Calculated properties

With DFT-PBE, we obtain for the (100) surface of R-Nb2O5 in C2/m (12.9 Å film) a theoretical band gap of 1.60 eV. Experimentally, bulk Nb2O5 (phase not stated) has a band gap of 3.48 eV.

Calculations on MgZnSSe in P3m1 with PET-MAD-S 1.6 (machine-learned potential) yield a volume per atom of 22.8 Å³/atom.

Calculations on Pt3In5Ga in I-4m2 with PET-OMat-S (machine-learned potential) yield a G_Hill of 22.79 GPa, a VRH-averaged elastic modulus E of 62.97 GPa, an elastic stiffness constant C11 of 121.2 GPa, an elastic stiffness constant C12 of 71.90 GPa, an elastic stiffness constant C13 of 73.63 GPa and an elastic stiffness constant C33 of 117.1 GPa.

Calculations on the (100) facet of ordered Si₀.₅Ge₀.₅C in P4̄m2, no. 115 (H-terminated 11.0 Å slab) with HSE06@PBE yield an ionisation energy of 5.24 eV.

Calculations on the neutral oxygen vacancy (V_O) (site 3 of 3) in Ge2 O6 Sn1 in C2, no. 5 (36-atom supercell, elemental reference states) with DFT-PBEsol yield a ΔEf of 3.15 eV.

Calculations on the (100) facet of O4 Ta1 V1 in Cmmm, no. 65 (6.6 Å thin film) with DFT-PBE yield a ⟨dNN⟩ of 1.890 angstrom, a vertical distance between the film's topmost and bottommost nuclei of 6.085 angstrom and a shortest nearest-neighbor distance of 1.795 angstrom.

Calculations on the (110) facet of C1 Si3 in Imm2, no. 44 (16.1 Å thin film) with DFT (LDA) (remark: doubtful: it includes the strain energy of another functional's geometry) yield a surface energy γ of 1.69 J m-2.

With DFT-r2SCAN, we obtain for the (100) surface of rutile VO2 in P42/mnm (4.5 Å film) (remark: doubtful: it includes the strain energy of another functional's geometry) a surface energy γ of 0.89 J m-2.

With DFT-PBEsol, we obtain for the (010) facet of C1 O1 S1 Si2 in Cc, no. 9 (9.3 Å thin film) an ionisation energy of 6.23 eV.

Calculations on As substituting for S (site 3 of 4) in WMoS4 in R3m (1 in 16) with PBE+D3(BJ) yield a theoretical max. energy gap near EF of 0.629 eV and a theoretical E_LUMO − E_HOMO of 0.000 eV. In the lab, Mo0.5W0.5S2 (R3m) shows a band gap of 2.2 eV (nanostructure, 1 layer, 295 K, scanning tunnelling spectroscopy).

Calculations on In4 N1 Sb3 in P4̄3m, no. 215 with MACE-MPA-0 (machine-learned potential) yield a volume per atom of 29.7 Å³/atom.

Calculations on Os1 Ta2 V1 in Fm3̄m, no. 225 with DFT-PBE yield a cell length a of 6.337 angstrom.

Calculations on Ir1 Pd3 in P2₁/m, no. 11 with MACE-MPA-0 (machine-learned potential) yield a formation energy of 0.10 eV atom⁻¹.

With PBEsol+D3(BJ)-ATM, we obtain for In substituting for Cd in Li2CdGeSe4 in I-42m (1 in 5) (remark: doubtful) a substitution energy E_sub of 0.52 eV.

Calculations on the (010) facet of ordered Zr₀.₂₅Ti₀.₇₅N in C2/m, no. 12 (4.6 Å thin film) with DFT-PBEsol yield an electronic density of states near the Fermi level (within about 0.2 eV) of 0.530 states/eV per atom.

With HSE06@PBE, we obtain for a 2D slab of Sb2 Te3 in Pnma, no. 62 (1-layer) an ionisation energy of 5.03 eV.

Calculations on the neutral copper vacancy (V_Cu) in low-temperature orthorhombic La₂CuO₄ (28-atom supercell, elemental reference states) with AM05 (remark: doubtful: it includes the strain energy of another functional's geometry) yield a ΔEf of 1.15 eV.

Calculations on Ru1 Si1 V1 in F4̄3m, no. 216 with DFT-PBE yield a theoretical band gap of 0.00 eV.

With DFT-r2SCAN, we obtain for chlorine incorporated on the oxygen sublattice (Cl_O) (next to 3 Mg and 3 Zn) in Mg2 O3 Zn1 in P3̄m1, no. 164 (1 of 12 replaced) (remark: doubtful) a net spin magnetisation per cell of 0.124 μ_B and a largest local magnetic moment (spin contribution) of 0.018 μ_B.

Calculations on the (0001) surface of 4H-Ge in P63/mmc (19.7 Å film, hydrogen-capped) with vdW-DF-C09 yield an ionisation energy of 4.23 eV.

With DFT-PBE, we obtain for the neutral hydrogen interstitial (Hᵢ) in tetragonal LaC₂ in I4/mmm, no. 139 (La-rich limit, 24-atom supercell) a ΔEf of 0.38 eV.

Calculations on a 2D slab of 3R-MoSe₂ (2L) with WC (remark: doubtful) yield an ionisation energy of 5.00 eV.

With DFT-PBEsol, we obtain for cubic perovskite KBiO₃ an electronic density of states near the Fermi level (within about 0.4 eV) of 0.276 states/eV per atom, a G_Hill of 71.65 GPa, a VRH-averaged elastic modulus E of 175.1 GPa, an elastic stiffness constant C12 of 28.19 GPa, an elastic stiffness constant C44 of 51.72 GPa and a polycrystalline shear wave velocity of 3.300 km/s.

With WC, we obtain for the (010) facet of Ba2 Sn1 in Pnma, no. 62 (11.1 Å thin film) an ionisation energy of 2.26 eV.